Formula & Symmetry & Case & Theory & Remark & Result & measured \\
\hline
trigonal TiSnS$_{4}$ (titanium tin sulfide) & P$\bar{3}$m1, no. 164 & under biaxial strain of +1.6% in the (0001) plane & SevenNet-0+D3(BJ) (machine-learned potential) & - & min. optical phonon freq. at Γ (imag. as negative) 28.05 cm⁻¹ & - \\
InSbSeTe$_{2}$ & - & 2D sheet, in the BiSbSeTe$_{2}$ lattice & HSE06 hybrid DFT & - & computed direct gap E$_{g}$,dir 0.491 eV & - \\
triclinic Mg$_{4}$HfSnSi$_{2}$N$_{8}$ & P1, no. 1 & - & DFT (PBE) & doubtful: it includes the strain energy of another functional's geometry & heat of formation -0.93 eV/atom & - \\
rhombohedral Hg$_{2}$SeTe & R3m, no. 160 & - & DFT (PBEsol) & - & cell volume per atom 31.8 Å^3/atom & - \\
orthorhombic ZrAlB$_{4}$ (zirconium aluminum boride) & Pmmm, no. 47 & under biaxial strain of -1% in the (001) plane & DFT-LDA & - & cell volume per atom 8.9 Å^3/atom & - \\
CaSn$_{3}$O$_{4}$ (calcium tin oxide) & - & 2D sheet & r2SCAN meta-GGA & doubtful & CBM depth below vacuum 3.21 eV & - \\
hexagonal Ru-Ag-Ni compound Ru$_{6}$AgNi & P$\bar{6}$m2, no. 187 & - & revTPSS & doubtful: it includes the strain energy of another functional's geometry & heat of formation 0.37 eV/atom & - \\
tetragonal Hf-V-Cd compound HfVCd & I4mm, no. 107 & - & r2SCAN meta-GGA & - & density of states within about 0.2 eV of the Fermi energy 0.883 states/eV per atom; mean Fermi speed 2.805 10⁵ m/s & - \\
trigonal Pt$_{3}$S$_{2}$Se$_{4}$ & P3m1, no. 156 & (0001) in-plane biaxial strain of +1.5%, no out-of-plane cell relaxation & r2SCAN+D3(BJ)-ATM & doubtful: it relaxed to a cell whose proportions differ from the given one's by over 8% & computed direct gap E$_{g}$,dir 0.721 eV & - \\
tetragonal Mo-Cu-Co compound MoCuCo$_{2}$ & P4/mmm, no. 123 & - & DFT (PBEsol) & - & cell volume per atom 11.5 Å^3/atom & - \\
alpha-sodium trioxovanadate(V) & - & under biaxial strain of +1% in the (001) plane & rSCAN & - & computed direct gap E$_{g}$,dir 3.501 eV & unstrained NaVO3 (C2/c): band gap 3.1 eV (powder, 295 K, diffuse reflectance) \\
tetrataenite (NiFe) & - & at p = 15 GPa & DFT-LDA & - & cell volume per atom 9.8 Å^3/atom & NiFe (P4/mmm) at ambient pressure: volume 11.49 Å³/atom (diffraction) \\
tetragonal PbSrHf$_{2}$O$_{6}$ (lead strontium hafnium oxide) & P4/mmm, no. 123 & - & DFT (PBEsol) & - & cell volume per atom 13.8 Å^3/atom & - \\
monoclinic sodium hydrogen selenate & P2$_{1}$/c, no. 14 & - & r2SCAN meta-GGA & doubtful & hole conductivity effective mass (directional harmonic mean) 6.452 m_e & - \\
Ta2RuN3 & P-6 & - & SCAN & doubtful: it includes the strain energy of another functional's geometry & heat of formation -0.48 eV/atom & - \\
monoclinic InGa$_{3}$Al$_{3}$As$_{7}$ (indium gallium aluminum arsenide) & Cm, no. 8 & - & rSCAN & - & conduction-band effective mass 0.08 m_e & - \\
gallium(III) arsenide & - & - & PBE0@PBE & - & computed band gap 1.42 eV & band gap 1.42 eV (cubic, direct) \\
rhombohedral Al$_{2}$AsSb & R3m, no. 160 & - & DFT (PBE) & - & elastic tensor component C$_{13}$ 27.23 GPa; elastic tensor component C$_{33}$ 115.1 GPa; elastic tensor component C$_{44}$ 30.33 GPa & - \\
orthorhombic Ba$_{2}$ZrTiO$_{6}$ (barium zirconium titanium oxide) & Pmm2, no. 25 & input geometry: Pmm2, No. 25 & DFT (PBEsol) & - & cell length a 4.094 angstrom; b 8.102 angstrom; c 4.148 angstrom; crystallographic density D$_{x}$ 6.152 g/cm3; mean NN distance 2.138 angstrom; d$_{min}$(Ti–any atom) 1.830 angstrom & - \\
bcc sodium & - & - & AM05 & - & elastic tensor component C$_{44}$ 6.98 GPa; Poisson's ratio (Hill) 0.296 & C44 4.3 GPa (bcc, single crystal), Poisson's ratio 0.342 (bcc) \\
Ta3MoS6 & R3 & - & DFT (PBE) & doubtful: it includes the strain energy of another functional's geometry & heat of formation -0.89 eV/atom & - \\
monoclinic SnSi$_{4}$C$_{2}$Ge$_{3}$ & Cm, no. 8 & under biaxial strain of +2% in the (001) plane & GFN1-xTB (tight binding) & - & density of states within about 0.2 eV of the Fermi energy 0.040 states/eV per atom; strain energy E$_{s}$ 7.486 meV atom⁻¹; mean in-plane stress σ$_{∥}$ (positive = tensile) 3.280 GPa & - \\
cubic PrO$_{2}$ & - & at p = 4 GPa & r2SCAN meta-GGA & - & density of states within about 0.2 eV of the Fermi energy 1.557 states/eV per atom; mean Fermi speed 0.892 10⁵ m/s; spin polarisation near the Fermi level 100 %; largest local spin magnetic moment μ$_{spin}$ 1.229 μB & PrO2 (Fm-3m) at ambient pressure: ordered moment 0.6 μB (for Pr, low temperature, approximate value) \\
tetragonal Hf$_{2}$CN & P4/mmm, no. 123 & - & r2SCAN+rVV10 & - & density of states within about 0.4 eV of the Fermi energy 0.208 states/eV per atom & - \\